DFT results

trigonal RhIrSrO$_{6}$ in P312 was studied in DFT-r2SCAN, where its volume equals 13.9 Å³ per atom.

Within DFT-r2SCAN, tetragonal Al$_{5}$Cu$_{3}$Pt$_{2}$ in P4/mmm (+3.6% uniaxial strain along [110]) is found to have a volume of 13.8 Å³ per atom.

rhombohedral CaUO$_{4}$ was studied in PET-OMat-S (machine-learned potential), where its volume equals 13.0 Å³ per atom.

Within rev-vdW-DF2, GeSe2 in P21/c is found to have a volume of 28.0 Å³ per atom.

Within DFT-r2SCAN, Hg3Zn5S5Se3 in P3m1 (+1% biaxial strain in the (0001) plane) is found to have a volume of 23.3 Å³ per atom.

Within DFT-PBEsol, hexagonal Sn$_{2}$InFe$_{3}$ in P6/mmm is found to have a volume of 17.2 Å³ per atom.

TiCoPtZn in I-4m2 was studied in MACE-MPA-0 (machine-learned potential), where its volume equals 13.8 Å³ per atom.

rhombohedral Au$_{2}$Mg$_{2}$SrSi$_{2}$ in R$\bar{3}$m was studied in PET-MAD-S 1.6 (machine-learned potential), where its volume equals 20.8 Å³ per atom.

Within MEAM (force field), PdCu4 in P42/m (+1.2% biaxial strain in the (001) plane) is found to have a volume of 12.1 Å³ per atom. As measured, unstrained PdCu4 (P42/m) has a volume of 12.44 Å³/atom (diffraction).

rhombohedral Sn$_{2}$CoAg$_{5}$ in R3m was studied in DFT-PBEsol, where its volume equals 17.2 Å³ per atom.

Within PET-MAD-S 1.6 (machine-learned potential), monoclinic Al$_{2}$In$_{2}$BP$_{5}$ in Cm (+1.2% biaxial strain in the (010) plane) is found to have a volume of 20.7 Å³ per atom.

Within MACE-MPA-0+D3(BJ) (machine-learned potential), orthorhombic ordered Mg$_{0.2}$Zn$_{0.8}$O in Immm is found to have a volume of 9.8 Å³ per atom.